First-principles data

NiIn5 in P4/mmm / WC / mean atomic volume 22 Å³ per atom
ZnGaAsS in R3m, (0001)-plane biaxial strain: -0.8% / HSE06 hybrid DFT / mean atomic volume 21 Å³ per atom
FePd6Mn in P4/mmm / PET-OMat-S (machine-learned potential) / mean atomic volume 15 Å³ per atom
MgIr2Sn2 in Pmmn / SevenNet-l3i5 (machine-learned potential) / E_form -0.4 eV per atom
La2MnCo3As4 in P-4m2 / r2SCAN meta-GGA / spin polarisation in the vicinity of the Fermi level -29.40 % / largest on-site spin moment 3.827 μ_B
C6H6BrN in P21/m, at 1.5 GPa / HSE06+D3(BJ) / calculated minimum direct energy gap 4.816 eV
SrMgO2 in Cmcm / r2SCAN meta-GGA / hole effective mass (harmonic mean over directions) 1.271 m_0
LuWN3 in C2/m / MACE-MPA-0 (machine-learned potential) (remark: doubtful: it relaxed to a cell whose proportions differ from the given one's by over 8%) / mean atomic volume 14 Å³ per atom
HfTiRhCu3 in P4mm, at the lattice parameters of HfTiRhAu3 / PBEsol+DMFT / max. long-lived d moment (PM state) 0.546 μ_B / largest unscreened (instantaneous) d-shell local moment 1.715 μ_B / quasiparticle mass enhancement 1/Z 1.560
Zr2Sn in Pnma / DFT-LDA (remark: doubtful: it includes the strain energy of another functional's geometry) / structural energy difference relative to the I4/mcm form -54.14 meV/atom
La3YSc2O6 in C2/m, -1% strain applied along the [001] axis / DFT (PBEsol) / mean atomic volume 19 Å³ per atom
LaPdAl in C2/m / MACE-MPA-0 (machine-learned potential) (remark: without LO-TO splitting) / top zone-centre optical mode 278 cm-1
Zr2Co3Ni in R-3m / BEEF-vdW / mean atomic volume 14 Å³ per atom
monoclinic zirconium(IV) oxide, -4.5% strain applied along the [001] axis / rigid-ion Morse (force field) / E_strain 16.58 meV/atom / uniaxial stress σ (positive in tension) -10.55 GPa
Ca2IrGaO6 in C2/m, (010)-plane biaxial strain: +0.75% / r2SCAN meta-GGA / longest Ir bond length in the first coordination shell 1.994 Å / relative change in the (010) interplanar spacing -0.718 %
iron(II) diphosphate (Fe2P2O7) in C2/m, uniaxial strain ∥ [010]: +1%, transverse dimensions constant / HSE06 hybrid DFT / largest on-site spin moment 3.729 μ_B / E_strain 0.416 meV/atom / uniaxial stress σ (positive in tension) 1.710 GPa
L10 CoPt in P4/mmm, -2.25% equibiaxial strain in (001), other strain components zero / DFT (PBEsol) / density of states N(E) averaged over approximately EF ± 0.2 eV 0.999 states/eV per atom / mean Fermi velocity ⟨vF⟩ 4.174 10⁵ m/s / spin polarisation in the vicinity of the Fermi level -57.09 % / largest on-site spin moment 1.785 μ_B / avg. in-plane stress (+ = tension) -15.67 GPa [lab value: CoPt (P4/mmm): ordered moment 1.7 μB (for Co, on a powder)]
Sc4CoAu2Ga in R-3m / HSE06 hybrid DFT / density of states N(E) averaged over approximately EF ± 0.2 eV 0.499 states/eV per atom / Hill-averaged shear modulus GH 39.08 GPa / Hill Young's modulus EH 104.5 GPa / stiffness matrix element C11 169.8 GPa / stiffness matrix element C12 88.82 GPa / stiffness matrix element C13 64.94 GPa
Pt5Co2SiGe3 in P3m1 / DFT (PBEsol) / crystallographic density Dx 13.65 g/cm3 / mean nearest-neighbour distance 2.434 Å / lattice parameter a 3.941 Å / c 12.12 Å / average distance from the Pt site to its first coordination shell 2.821 Å
SrSiOSe2 in P212121 / DFT (PBEsol) / E_form -1.8 eV per atom
MgCo6GaC2 in Fm-3m, spins alternating (111) planes / DFT (PBEsol) (remark: doubtful) / density of states N(E) averaged over approximately EF ± 0.2 eV 0.831 states/eV per atom / spin polarisation in the vicinity of the Fermi level -27.38 %
In3IrO6 in R-3 / DFT (PBEsol) / mean atomic volume 13 Å³ per atom
Mo3Ru4Co in Cmm2 / r2SCAN+rVV10 / mean atomic volume 14 Å³ per atom
Y2Ga4ScAlN8 in Amm2, -2% uniaxial strain along [001] / DFT (PBEsol) / optical absorption threshold at 10 per micron 3.155 eV / optical reflectivity at a wavelength of 589 nm 24.17 % / refractive index at a wavelength of 589 nm 2.932 / extinction coefficient k at 589 nm 0.079 / refractive index at a wavelength of 193 nm 2.057 / extinction coefficient k at 193 nm 1.966